DFT results

Formula & Space group & Case & experiment & Theory & Remark & Result \\
\hline
antifluorite disodium telluride & - & uniaxial strain ∥ [111]: +2.4% & - & PBE & - & energy difference ΔE with respect to the unstrained lattice 1.676 meV/atom; σ$_{uniaxial}$ (tensile > 0) 0.677 GPa \\
O6 Sn1 Sr1 Ti2 & P4/mmm & at p = 4.5 GPa & - & PBE & - & calculated direct gap E$_g$,dir 1.628 eV \\
ordered Hf$_{1.5}$Zr$_{1.5}$N$_2$ & Cm & - & - & PET-OMat-S (machine-learned potential) & - & incompressibility 186 GPa \\
Co1 In1 Ni1 & P3m1 & - & - & LDA & - & mean density of states in a window of roughly ±0.2 eV centred on E$_F$ 1.250 states/eV per atom; spin polarization P close to the Fermi level -59.41 %; largest local magnetic moment (spin contribution) 1.371 Bohr magnetons \\
wurtzite ZnO & P63mc & +2% uniaxial strain along [11-20], other dimensions held & unstrained ZnO (P63mc): band gap 3.4 eV & HSE06@PBE & - & calculated E$_{gap}$ 2.38 eV \\
CoPtNi & Imm2 & -2% biaxial strain in the (001) plane & - & EAM (force field) & - & volume per atom 11.8 Å³ per atom \\
Au & Fm-3m & +1.6% biaxial strain in the (001) plane & - & revPBE & - & mean density of states in a window of roughly ±0.2 eV centred on E$_F$ 0.285 states/eV per atom; mean Fermi velocity ⟨v$_F$⟩ 13.63 10⁵ m/s; energy difference ΔE with respect to the unstrained lattice -0.239 meV/atom; mean biaxial stress (tension positive) 0.349 GPa \\
spinel mercury thiochromite & - & - & ordered moment 2.7 μB (for Cr, 1.5 K, neutron powder diffraction) & r2SCAN+rVV10 & - & largest local magnetic moment (spin contribution) 3.030 Bohr magnetons \\
As5 Ga6 P1 & P3m1 & biaxially strained by -1.2% in the (10-10) plane & - & PBE0@PBE & - & calculated E$_{gap}$ 1.93 eV \\
ordered HfS$_{1.5}$Se$_{0.5}$ & P3m1 & - & - & MACE-MPA-0+D3(BJ) (machine-learned potential) & - & E$_{form}$ -1.62 eV/atom \\
L12 Fe$_3$Ge & - & - & a = 3.66 Å (cubic L1_2 (ε1)) & PBE & - & unit cell dimension a 3.637 Å; calculated density 8.287 g cm⁻³; avg. NN distance r$_{NN}$ 2.572 Å \\
ordered In$_{0.25}$Al$_{0.75}$N & P3m1 & - & - & HSE06 & - & calculated direct gap E$_g$,dir 2.595 eV \\
Sc2 Sn1 Te4 & R-3m & - & - & rev-vdW-DF2 & - & volume per atom 30.6 Å³ per atom \\
ordered Ge$_{0.5}$Si$_{0.5}$O$_2$ & I4$_1$md & biaxially strained by -0.5% in the (001) plane & - & PBEsol & - & lattice strain Δd/d$_0$ of the (001) planes 0.292 % \\
cuprite (red copper oxide) & - & +3% [111] uniaxial strain, lateral dimensions fixed & unstrained Cu2O (cuprite, cubic Pn-3m): optical gap 2.0 eV (single crystal, 300 K, Cu K-edge RIXS) & GW (G0W0@PBE) & - & calculated direct gap E$_g$,dir 1.320 eV \\
Al1 Hf1 W1 & P-6m2 & - & - & WC & - & calculated E$_{gap}$ 0.00 eV \\
HfZrSi2O8 & I-4m2 & at 3 GPa & - & HSE06@PBE & - & calculated E$_{gap}$ 7.04 eV \\
Nb1 O6 Pb2 Ti1 & P4/mmm & uniaxial strain ∥ [110]: +3% & - & HSE03 & - & calculated E$_{gap}$ 0.00 eV \\
magnesium metaniobate & P2$_1$2$_1$2 & - & - & SevenNet-0+D3(BJ) (machine-learned potential) & - & θ$_D$ from elastic constants 482.2 K \\
C15 ZrMo$_2$ & Fd-3m & - & band gap 0 eV (Laves, a metal, no gap) & optB86b-vdW & - & calculated E$_{gap}$ 0.00 eV \\
Ge1 In1 S4 Sb1 & R3m & - & - & rVV10 & - & E$_{form}$ -0.46 eV/atom \\
Ge2 O6 Ti1 Zr1 & I4mm & - & - & PBEsol & without LO-TO splitting & ω$_{max}$(Γ) 842 cm^-1 \\
spinel MgLu$_2$S$_4$ & - & biaxially strained by +2.4% in the (001) plane & unstrained MgLu2S4 (Fd-3m): volume 23.44 Å³/atom (diffraction) & PET-OMat-S (machine-learned potential) & - & volume per atom 24.1 Å³ per atom \\
rock-salt TiN & Fm-3m & - & bulk modulus 270 GPa (polycrystal, 298 K) & LDA & - & incompressibility 326 GPa \\